Calculated properties

CuMnO₂ [No. 2] (+2% strain applied along the [100] axis) was studied in DFT-PBEsol, where its volume equals 11 Å³/atom. In experiments on unstrained CuMnO2 (C2/m), the volume is 11.38 Å³/atom (diffraction).
Hf₃Te [No. 82] was studied in PET-OMAD-S (machine-learned potential), where its volume equals 22 Å³/atom.
Sc8Si2N2Se3S [C2/m] was studied in PET-OMAD-S (machine-learned potential), where its volume equals 17 Å³/atom.
Cu4ZnGa3 [R-3m] was studied in DFT-PBEsol, where its volume equals 13 Å³/atom.